Simulation summary

Experiment gives C14H10N4O4 (P-1) at ambient pressure a volume of 10.53 Å³/atom (298 K, diffraction). According to r2SCAN+rVV10, C₁₄H₁₀N₄O₄ (P1̄) (at 1 GPa) has an average volume per atom of 9 Å3/atom.

According to DFT (LDA), Pb3 S1 Te3 Zn1 (R3m) has an average volume per atom of 34 Å3/atom.

At the hybrid DFT (HSE06) level, In2 Lu1 (P6/mmm) shows an average volume per atom of 25 Å3/atom.

At the PET-OMAD-S (machine-learned potential) level, La1 Pb2 Pt1 Si1 (I4mm) (ε_[110] = -1.2%, uniaxial) shows an average volume per atom of 24 Å3/atom.

Experiment gives unstrained Nb (Im-3m) a volume of 18.07 Å³/atom (diffraction). At the HISS+SOC level, Nb (Im-3m) (+1.6% biaxial strain in the (110) plane) shows an average volume per atom of 18 Å3/atom.

Experiment gives Na1 S2 Ti1 (R-3m) at ambient pressure a volume of 17.87 Å³/atom (diffraction). At the AM05 level, Na1 S2 Ti1 (P3̄m1) (at 10 GPa) shows an average volume per atom of 16 Å3/atom.

At the DFT-PBEsol level, S1 Se2 Te1 Zn4 (Pmm2) (at 1 GPa) shows an average volume per atom of 22 Å3/atom.

At the DFT-PBEsol level, C1 Si8 Sn1 (R3m) (at 9 GPa) shows an average volume per atom of 18 Å3/atom.